DFT results

BaPt4O8 (space group R-3m) by SevenNet-l3i5 (machine-learned potential) -> bulk elastic modulus 63 GPa
Nb1 Rh2 Zr2 (space group Immm), at the lattice parameters of Zr2NbCo2 by PET-OMat-S (machine-learned potential) -> bulk elastic modulus 251 GPa
rock salt YS by PET-OMat-S (machine-learned potential) -> bulk elastic modulus 92 GPa; vs expt.: bulk modulus = 96.9 GPa (single crystal, sound velocity at 30 MHz)
Au5 Pu1 (space group P6/mmm) by GGA-PBEsol -> bulk elastic modulus 132 GPa